Calculated properties

With DFT-HSE06, we obtain for AlMgON (#29) a ΔH_f of -2.08 eV/atom.

With r2SCAN+rVV10, we obtain for a (101̄4)-oriented surface of Ta₄Li₂O₁₁ (#167) a specific surface energy of 1.30 J m-2.

With DFT-r2SCAN, we obtain for Nb₂SrBa₃O₉ (#176) a ΔH_f of -3.19 eV/atom.

Calculations on In₂AuNa (#63) with DFT-r2SCAN yield an average volume per atom of 23.1 Å3/atom.

Calculations on NiAsO₃ (#14) (temperature: 100) with r2SCAN+U yield a 4-phonon to total scattering rate ratio τ_4ph⁻¹/τ_tot⁻¹ for heat-carrying modes (phonon BTE, r2SCAN+U, 100 K) of 14.1 % and a mean free path at which the normalized cumulative κ_ph reaches 0.5 at 100 K in r²SCAN+U BTE calculations of 25.8 nm.

With DFT-r2SCAN, we obtain for Ag3O (P-31m) a calculated density of 9.25 g/cm3, an E_compound − E_competing phases of -17 meV atom⁻¹, an atomization energy per atom of 2.99 eV/atom and a N(E_F) of 0.14 per eV per atom.

Calculations on Cd₅TeSe₄ (#156) with derived from AMSET without the carriers' screening of phonons (r2SCAN's bands fitted to HSE06's, with spin-orbit coupling), and from the phonons' Boltzmann equation (r2SCAN+rVV10) yield a maximum p-type thermoelectric figure of merit at 600 K (κ_L scaled from 300 K) of 0.084.

With r2SCAN+rVV10, we obtain for CuGePS (#29) a B_0 of 88 GPa.

Calculations on WLaBaNaO₆ (#48) with DFT-HSE06 yield a ΔH_f of -2.67 eV/atom.

Calculations on NaBeSb (P63/mmc) (temperature: 900, bands: hse06, carriers: holes, doping: 19) with r2SCAN's bands fitted to HSE06's (without spin-orbit coupling) yield a HSE06 bandgap used in the calculation of 1.49 eV.

With DFT-r2SCAN, we obtain for Hf₂Se (#194) a calculated energy band gap of 0.00 eV.

With an optimally tuned hybrid (PBE-based), we obtain for VLi₃O₄ (#31) a calculated direct–fundamental bandgap difference (optimally tuned hybrid functional) of 0.06 eV, a tuned short-range Hartree–Fock exchange fraction of 25.9 % and a quadratic spread of the Wannier function used to tune the functional of 0.99 Å².

With DFT-r2SCAN, we obtain for hexagonal close-packed Os an average volume per atom of 14.0 Å3/atom. Measurements on Os (P63/mmc) find a volume of 13.99 Å³/atom (diffraction).

Calculations on ZnCd₄Se₅ (#82) with DFT-HSE06 yield a calculated energy band gap of 1.66 eV.

Calculations on a (111)-oriented surface of double perovskite In₂MnNiO₆ with DFT-r2SCAN yield a specific surface energy of 1.31 J m-2.

Calculations on HgPbSe (#67) with r2SCAN+rVV10 yield an average volume per atom of 28.1 Å3/atom.

Calculations on fersmite (Nb₂CaO₆) with DFT-HSE06 yield an energy liberated by reaction with solid H2O of 0.00 eV per molecule.

With DFT-r2SCAN, we obtain for a (0001)-oriented surface of Pd₃Mg₂Sb (#164) a specific surface energy of 1.01 J m-2.

With Boltzmann equation in the hybrid HSE06, we obtain for Y₂GeO₅ (#15) a κ_C/(κ_P + κ_C) at room temperature (phonon BTE, HSE06) of 17.32 %, a lattice thermal conductivity anisotropy ratio κ_max/κ_min at room temperature (BTE, HSE06) of 1.28, a min. principal κ_L (300 K, BTE, HSE06) of 2.70 W/(m·K), an average fractional linewidth Γ/ω at room temperature from the HSE06 phonon BTE of 2.23 % and a directionally averaged HSE06 κ_L at room temperature of 3.15 W/(m·K).

With DFT-HSE06, we obtain for PbB₄O₇ (#31) an average volume per atom of 8.6 Å3/atom. In the lab, it shows a volume of 8.58 Å³/atom (293 K, diffraction).

With r2SCAN+rVV10, we obtain for Pd₂LaGeSb (#129) a lowest mode Grüneisen parameter among Γ-point phonons above 50 cm⁻¹ of 0.56, a Grüneisen parameter γ of the highest Γ-point mode of 2.26, a pressure coefficient of the highest-frequency Raman mode of 4.49 cm⁻¹ per GPa, a pressure coefficient dν/dP of the highest optical mode at Γ of 4.49 cm⁻¹ per GPa, a maximum phonon frequency ω_max at the Gamma point (no NAC) of 228 cm-1 and a B (hydrostatic compression) of 115 GPa.

Calculations on PbNa₄O₄ (#2) (temperature: 300, mass of: Pb, mass: 23.0) with Boltzmann equation in r2SCAN, with Pb's mass set to 23 yield a Tr(κ_ph)/3 at room temperature from the phonon Boltzmann equation at the r2SCAN level, with one atomic species assigned a different mass of 3.13 W/(m·K), a maximum directional κ_L at room temperature from the r2SCAN phonon Boltzmann transport equation with one element's mass modified of 3.46 W/(m·K), a lowest directional κ_L at room temperature (r2SCAN, phonon BTE, mass of one element altered) of 2.92 W/(m·K), a lattice thermal conductivity anisotropy κ_max/κ_min at room temperature with one element's mass changed (BTE, r2SCAN) of 1.18, a κ_lat (avg., isotopically pure, 300 K, r2SCAN-BTE, mass of one element modified) of 3.13 W/(m·K) and an average frequency-normalised phonon broadening at room temperature from Boltzmann transport in r2SCAN with a modified mass for one element of 3.11 %.

With r2SCAN+rVV10, we obtain for a (010)-oriented surface of HgMg₂Se₃ (#9) a specific surface energy of 0.47 J m-2.

Calculations on CdMgSe₂ (#115) with Boltzmann equation in r2SCAN yield a κ_ph anisotropy ratio (max/min, 300 K, r2SCAN-BTE) of 1.21, a lowest directional κ_L at room temperature (r2SCAN, phonon BTE) of 6.66 W/(m·K), a mean phonon Γ/ω (r2SCAN, 300 K) of 1.1 % and an isotropic average of the lattice thermal conductivity tensor at room temperature (Boltzmann transport, r2SCAN meta-GGA) of 7.61 W/(m·K).

Calculations on zinc-blende SrSe with r2SCAN+rVV10 yield a B_0 of 31 GPa. Experiment gives SrSe (NaCl type, Fm-3m) a bulk modulus of 43 GPa (mean cation polyhedral modulus, equals crystal's by symmetry).

With DFT-r2SCAN, we obtain for Zr₄HfO (#15) an average volume per atom of 19.7 Å3/atom.

Calculations on SrFeTeO6 (C2) with DFT-r2SCAN (remark: with a line 84% as strong at 243 cm⁻¹) yield a ν (strongest IR line) of 515 cm-1.

With r2SCAN+rVV10, we obtain for a (213̄4)-oriented surface of Bi₃YSe₆ (#148) a specific surface energy of 0.46 J m-2.

With r2SCAN+rVV10, from the Fermi surface, we obtain for BiBeY (#63) an average unscreened plasma frequency of 4.25 eV.

With isotropic Eliashberg theory in r2SCAN, we obtain for MgSc₃O (#221) a superconducting critical temperature T_c from the isotropic Eliashberg equations of 0.0 K.

With r2SCAN+rVV10, we obtain for a (010)-oriented surface of PtNa₂Se₂ (#36) a specific surface energy of 0.63 J m-2.

With r2SCAN+rVV10, we obtain for the (100) surface of InSbS3 (P21/m) a valence band maximum below the vacuum level of 5.74 eV.